At the r2SCAN level, W2NiB2 (Immm) shows a V/N of 10.2 Å³ per atom.
At the r2SCAN level, Ru2TiAl (P4/mmm) shows a ρ of 8.315 g cm⁻³, a mean nearest-neighbour distance of 2.619 Å, a mean interatomic distance between aluminum and its 8 nearest neighbouring atoms of 2.619 Å and a mean interatomic distance between titanium and its 8 nearest neighbouring atoms of 2.619 Å.
At the MEAM (force field) level, L12 TiPd3 (Pm-3m) (+0.8% uniaxial strain along [001]) shows a strain energy per atom of 0.220 meV per atom and a uniaxial tensile stress (negative in compression) of 0.603 GPa.
At the r2SCAN level, CaZn2Sb2 (P-3m1) shows a calculated electronic band gap of 0.15 eV. In experiments on it, the band gap is 0.26 eV (polycrystal, thermal gap from the Seebeck maximum).